DFT results

Compound & Space group & Case & Functional & Remark & Result & measured \\
\hline
Fe-Co-Ni compound Fe2CoNi & Cm & (010) surface plane, 5.0 Å thick film & DFT (LDA) & - & net spin moment 1.96 Bohr magnetons per atom & - \\
MoC (molybdenum carbide) & - & thin film exposing the (11-20) face, thickness ~7 Å, P replacing the outermost C atoms & DFT (LDA) & - & work function Φ 4.77 eV & - \\
ZrSnS4 (zirconium tin sulfide) & P2/m & - & PBE+D3(BJ) & - & heat of formation -1.05 eV/atom & - \\
YSc2Al2N5 (yttrium scandium aluminum nitride) & R3m & C_{N} center (site 5 of 5), with 20% carbon & DFT (PBE) & - & length of lattice vector a 3.144 angstrom; lattice parameter c 39.07 angstrom; ⟨dNN⟩ (dopant site, 6-fold coordination) 2.382 angstrom; ΔV_atom/V_atom 2.168 % & - \\
GdN & Fm-3m & - & PET-OMat-S (machine-learned potential) & - & average volume per atom 15.5 Å^3/atom & volume = 15.62 Å³/atom (diffraction) \\
LiNO3 & R-3c & N_{Li}[0] center, simulation box of 40 atoms & DFT (PBEsol) & - & mean radial displacement of the defect's first coordination shell (positive outward) 0.121 angstrom; maximum atomic displacement in the host lattice 0.172 angstrom & - \\
BiSbSe2Te & R-3m & - & PBEsol+D3 & doubtful: it includes the strain energy of another functional's geometry & heat of formation -0.27 eV/atom & - \\
MgHgS2 & R3m & As substituting for S (next to 1 Hg and 3 Mg), 1 in 14 & B3LYP & - & calculated width of the largest electronic gap close to EF 0.963 eV; calculated HOMO-LUMO gap 0.931 eV; maximum atom-resolved spin moment 0.218 μ_B & - \\
AuSn2Sb2 (gold tin antimonide) & C2/c & (001) surface plane, 9.8 Å thick film & DFT (PBEsol) & - & ⟨dNN⟩ 2.759 angstrom; geometric slab thickness excluding atomic radii 8.370 angstrom; minimum nearest-neighbour distance 2.749 angstrom & - \\
Ru-Ir compound Ru3Ir5 & Amm2 & Cu_{Ru} center (site 1 of 3), with 8.33% copper & DFT (r2SCAN) & - & length of lattice vector a 4.349 angstrom; b lattice parameter 5.444 angstrom; lattice parameter c 9.449 angstrom; ⟨dNN⟩ (dopant site, 12-fold coordination) 2.709 angstrom; ΔV_atom/V_atom -0.333 % & - \\
PtPdSi2 (platinum palladium silicide) & Pmn2_1 & - & DFT (PBEsol) & - & density of states within about 0.2 eV of the Fermi energy 0.231 states/eV per atom & - \\
MoRuN2 (molybdenum ruthenium nitride) & Pnnm & (100) surface plane, 4.9 Å thick film & DFT (PBE) & - & ⟨dNN⟩ 2.070 angstrom; geometric slab thickness excluding atomic radii 3.684 angstrom; minimum nearest-neighbour distance 2.066 angstrom & - \\